DFT results

Pb3SeOI2 (Cm) | DFT-PBEsol | ΔEf -0.7 eV atom⁻¹
Sc2Co2Al (Immm) | PET-OMat-S (machine-learned potential) | Voigt–Reuss–Hill shear modulus 41.28 GPa | polycrystalline Young's modulus (Hill) 110.5 GPa | VRH Poisson's ratio 0.338 | longitudinal wave speed cL in a polycrystal 5.879 km s⁻¹ | shear sound speed (polycrystalline) 2.907 km s⁻¹ | elastic Debye temperature θD 385.9 K
YCo5 (P6/mmm) | DFT-PBEsol | D(E) averaged from about 0.2 eV below to about 0.2 eV above EF 1.575 states/eV per atom | spin polarisation near the Fermi level -76.54 % | highest spin moment of any atom 1.459 μ_B [experiment: ordered moment 1.72 μB (for Co, polarized neutron diffraction)]
Cd2 Mg4 Se3 Te3 (P3m1) | DFT-PBEsol | electron effective mass m* 0.14 m_e